Calculated properties

Within HISS+SOC, RaSrBiAsO6 [R3] is found to have a calculated band gap of 2.8 eV. Within HSE06 hybrid DFT, B19 VPt [Pmma] (-1.6% uniaxial strain along [010]) is found to have a calculated band gap of 0.0 eV. Sr2AuO2Br [R-3m] (on the lattice of Sr2AuO2Cl) was studied in DFT (PBEsol), where its calculated band gap equals 2.4 eV. H2P2ZrO6 [No. 147] was studied in HISS, where its calculated band gap equals 7.2 eV. Within HSE06 hybrid DFT, HfSnO4 [No. 65] is found to have a calculated band gap of 4.1 eV. Within HSE06@PBE, HgMg3S4 [No. 115] is found to have a calculated band gap of 2.9 eV. LiHg2BSe4 [No. 82] (+1.5% (001) biaxial strain) was studied in PBE0, where its calculated band gap equals 2.1 eV. In experiments on unstrained KTa0.5Nb0.5O3 (alloy), the band gap is 3.6 eV. Within optB86b-vdW, K2TaNbO6 [Imm2] (+1% biaxial strain in the (010) plane) is found to have a calculated band gap of 2.2 eV. Measurements on unstrained WP2 (Cmc21) find a band gap of 0 eV (a metal, no gap). Within vdW-DF-cx, monoclinic tungsten diphosphide ([100] axis strained uniaxially by -3%) is found to have a calculated band gap of 0.0 eV. Within rev-vdW-DF2, TaMo2N [C2/m] is found to have a calculated band gap of 0.0 eV. In experiments on GaP (P63mc), the band gap is 2.19 eV (nanostructure, film, 10 K, photoluminescence excitation). Within GW (G₀W₀@PBE), wurtzite gallium monophosphide [No. 186] (at 2 GPa) is found to have a calculated band gap of 2.1 eV. Measurements on unstrained BeO (P63mc) find a band gap of 10.6 eV. BeO (beryllium monoxide) [No. 136] (-1.2% (001) biaxial strain) was studied in DD-PBE0, where its calculated band gap equals 10.8 eV. Mg2SnPb3As4 [No. 6] was studied in HSE06 hybrid DFT, where its calculated band gap equals 0.0 eV. When unstrained NaBr (rock-salt, Fm-3m) is measured, the band gap is 7.5 eV (approximate). Within HSE06@PBE, rocksalt sodium bromide [No. 225] ([110] axis strained uniaxially by -1%) is found to have a calculated band gap of 5.3 eV. Within DFT (PBEsol), SrPdO3 [No. 12] (+1% (010) biaxial strain) is found to have a calculated band gap of 1.3 eV. In experiments on ZnIn2Se4 (I-42m), the band gap is 1.82 eV (film, 293 K, optical absorption). defect stannite zinc indium selenide was studied in HSE06 hybrid DFT, where its calculated band gap equals 1.8 eV. antifluorite disodium selenide [No. 225] was studied in HSE06 hybrid DFT, where its calculated band gap equals 3.0 eV. As measured, TiO2 (TiO2 (B), C2/m) has a band gap of 3.0 eV (n-type). titanium(IV) oxide(B) ([001] axis strained uniaxially by +0.5%) was studied in HSE06 hybrid DFT, where its calculated band gap equals 4.4 eV. Ta3Nb3Cd3Ag [No. 38] was studied in r2SCAN+SOC, where its calculated band gap equals 0.0 eV. CsKAg2ZrS4 [No. 3] (-1.2% (010) biaxial strain) was studied in r2SCAN meta-GGA, where its calculated band gap equals 2.4 eV. In experiments on unstrained NiSi (Pnma), the band gap is 0 eV (a metal, no gap). ε-FeSi-type nickel monosilicide ([001] axis strained uniaxially by -1.2%) was studied in HSE06 hybrid DFT, where its calculated band gap equals 0.0 eV. Within r2SCAN meta-GGA, CaMn2Bi2 [I4/mmm] (at 0.5 GPa) is found to have a calculated band gap of 0.2 eV. Ti6GaSi [No. 187] was studied in OFR2, where its calculated band gap equals 0.0 eV. Al2S2ClBr [No. 8] (+2.4% biaxial (010) strain at constant perpendicular cell length) was studied in r2SCAN+rVV10, where its calculated band gap equals 3.8 eV.